DFT results

tetragonal Ca2NbO4 [No. 139] (using the Sr2NbO4 cell parameters) was studied in r2SCAN, where its ⟨dNN⟩ equals 2.126 Å and its ⟨dNN⟩ (Ca site, 9-fold coordination) equals 2.752 Å.

Pd2PtCd2O8 [C2/m] was studied in AM05, where its calculated band gap equals 1.00 eV.

Within LDA, tetragonal ordered In0.5Al0.5Se [No. 122] is found to have an average volume per atom of 25.3 Å^3/atom.

orthorhombic MgZn4S3Se2 [No. 44] was studied in r2SCAN, where its G_VRH equals 29.23 GPa, its Young's modulus (Voigt–Reuss–Hill average) equals 76.82 GPa, its ν_VRH equals 0.314, its isotropic aggregate VP equals 5.074 km s⁻¹ and its polycrystalline transverse sound velocity equals 2.642 km s⁻¹.

hexagonal FePdS2 [No. 187] (uniaxial [0001] strain of -3%) was studied in r2SCAN, where its magnetization M equals 0.62 μB per atom.

Within r2SCAN, LaPtAuPb2 [P4/nmm] is found to have an electronic density of states near the Fermi level (within about 0.2 eV) of 0.419 states/eV per atom.

Within r2SCAN, trigonal ordered Hf0.5Zr0.5C [No. 164] is found to have a mass density of 9.562 g/cm³, a ⟨dNN⟩ of 2.328 Å, a unit-cell edge length a of 3.309 Å and a lattice parameter c of 21.52 Å.

tetragonal BeAu2F4 [No. 121] was studied in PBEsol, where its E_form equals -1.42 eV per atom.

Within HSE06, hexagonal Na2NiCuAs2 [No. 187] is found to have an E_form of -0.20 eV per atom.

α-Y2Si2O7 (uniaxial [001] strain of +1%) was studied in HSE06, where its calculated minimum direct energy gap equals 6.682 eV.

Within SOGGA11, orthorhombic UGe2 [No. 65] is found to have an electronic density of states near the Fermi level (within about 0.2 eV) of 1.621 states/eV per atom, a spin polarization around the Fermi energy of 49.85 % and a maximum atom-resolved spin moment of 1.332 μB. Measurements on UGe2 (Cmmm) find an ordered moment of 1.42 μB (for U).

tetragonal TaW4Cr4 [No. 139] (P = 3 GPa) was studied in HSE06, where its calculated band gap equals 0.00 eV.

Within PBEsol+DMFT, monoclinic PdV2Se6 [No. 12] is found to have a calculated band gap of 0.00 eV.

cubic In7Te [No. 225] was studied in OFR2 (remark: doubtful: the k-mesh, or the interpolation on it, may be too coarse), where its electronic density of states near the Fermi level (within about 0.2 eV) equals 0.374 states/eV per atom.

Within PBEsol, Sc6Bi4SeS [C2] is found to have an average volume per atom of 23.5 Å^3/atom.

tetragonal Al4GaN4As [No. 119] (uniaxial [001] strain of +3%) was studied in HSE06, where its calculated band gap equals 0.00 eV.

Within PBEsol, tetragonal Sc3HfZn4 [No. 123] is found to have an E_form of -0.34 eV per atom.

rock-salt SnTe [No. 225] (uniaxial [111] strain of +0.5%) was studied in r2SCAN, where its average volume per atom equals 32.5 Å^3/atom. In experiments on unstrained SnTe (Fm-3m), the volume is 31.55 Å³/atom (diffraction).

Within PBEsol, rhombohedral Li6UO6 [No. 166] ([1-100] axis strained by +3%, remaining dimensions unchanged) (remark: without LO-TO splitting) is found to have a highest optical phonon frequency at Γ of 694 cm⁻¹.

Within r2SCAN, Fe4Ni8In3Ga [Pm-3m] is found to have a magnetization M of 0.92 μB per atom.

rhombohedral ordered Cd0.8Zn0.2S [No. 160] (under biaxial strain of +0.8% in the (0001) plane) was studied in PBEsol, where its directionally averaged hole effective mass (harmonic mean) equals 0.304 m_e, its E(ε) − E(0) equals 0.737 meV per atom and its mean in-plane stress σ∥ (positive = tensile) equals 0.809 GPa.

Within r2SCAN, monoclinic Sc2V2AsP3O16 [No. 8] (ferromagnetically ordered) is found to have a unit-cell edge length a of 15.13 Å, a b of 5.337 Å, a lattice parameter c of 7.951 Å, a mass density of 3.715 g/cm³, a ⟨dNN⟩ of 1.640 Å and an angle β between the conventional lattice vectors a and c of 121.0 deg.

Within HSE03, 211 MAX phase Ti2AlC (under biaxial strain of +3% in the (10-10) plane) is found to have a calculated band gap of 0.00 eV. As measured, unstrained Ti2AlC (MAX phase, P63/mmc) has a band gap of 0 eV (a metal, no gap).

rhombohedral Ga2Al2B3Sb7 [No. 160] was studied in r2SCAN, where its average volume per atom equals 24.4 Å^3/atom.

W2GeSn3 [Cm] (+6.75% shear strain between [010] and [001]) was studied in r2SCAN, where its electronic density of states near the Fermi level (within about 0.2 eV) equals 0.212 states/eV per atom, its E(ε) − E(0) equals 35.56 meV per atom and its shear stress equals 9.145 GPa.

Within PET-OMat-S (machine-learned potential), orthorhombic PtCuF4 [No. 71] (uniaxial [100] strain of -1.5%) is found to have an average volume per atom of 13.6 Å^3/atom.

tetragonal Rh3Ni3Ru2Al8 [No. 99] was studied in LDA, where its electronic density of states near the Fermi level (within about 0.4 eV) equals 0.310 states/eV per atom.

Within HSE06+D3(BJ), triclinic C13H17F2N5O2Pt [No. 2] is found to have a calculated minimum direct energy gap of 2.631 eV and a directionally averaged hole effective mass (harmonic mean) of 1.016 m_e.

tetragonal RhPt5Ru4 [No. 123] was studied in MACE-MPA-0 (machine-learned potential), where its average volume per atom equals 14.7 Å^3/atom.

LiAg2NbSe4 [P-42m] was studied in PET-OMat-S (machine-learned potential), where its lowest optical phonon frequency at Γ (imaginary shown as negative) equals 43.43 cm⁻¹.

tetragonal Y3AgO [No. 127] was studied in PBEsol, where its electronic density of states near the Fermi level (within about 0.2 eV) equals 0.732 states/eV per atom, its G_VRH equals 46.69 GPa, its Young's modulus (Voigt–Reuss–Hill average) equals 119.2 GPa, its C11 equals 159.5 GPa, its C12 equals 51.71 GPa and its C13 equals 58.94 GPa.

Within rVV10, triclinic CH3F2NOS [No. 2] (P = 0.5 GPa) is found to have an electron band mass of 1.27 m_e.